Q: What does DFT-LDA give for anatase-type SnO2 (I41/amd) (remark: without LO-TO splitting)?
A: The top zone-centre optical mode is 747 cm^-1.
Experiment gives SnO2 (rutile, P42/mnm) a highest zone-centre phonon of 779.5 cm⁻¹ (powder, 80 K, Raman spectroscopy).